Simulation summary

Crystal & Symmetry & Method & Result & observed \\
\hline
C$_{10}$H$_{20}$MnO$_{12}$ & P-1 & HSE06 & maximum absolute local magnetic moment on Mn (atomic-sphere integration) 4.29 μ_B & - \\
sodium lead fluoride Na$_3$PbF$_6$ & R3 & HSE06 & maximum absolute local magnetic moment on Pb (atomic-sphere integration) 0.19 μ_B; maximum absolute local magnetic moment on F (atomic-sphere integration) 0.12 μ_B & - \\
lithium copper tungsten oxide Li$_2$CuW$_2$O$_8$ & P-1 & HSE06 & maximum absolute local magnetic moment on Cu (atomic-sphere integration) 0.77 μ_B & ordered moment 0.65 μB (for Cu, 1.5 K, neutron powder diffraction) \\
lead nickel plutonium oxide PbNiPuO$_6$ & P-31c & HSE06 & maximum absolute local magnetic moment on Pu (atomic-sphere integration) 2.03 μ_B; maximum absolute local magnetic moment on Ni (atomic-sphere integration) 1.67 μ_B & - \\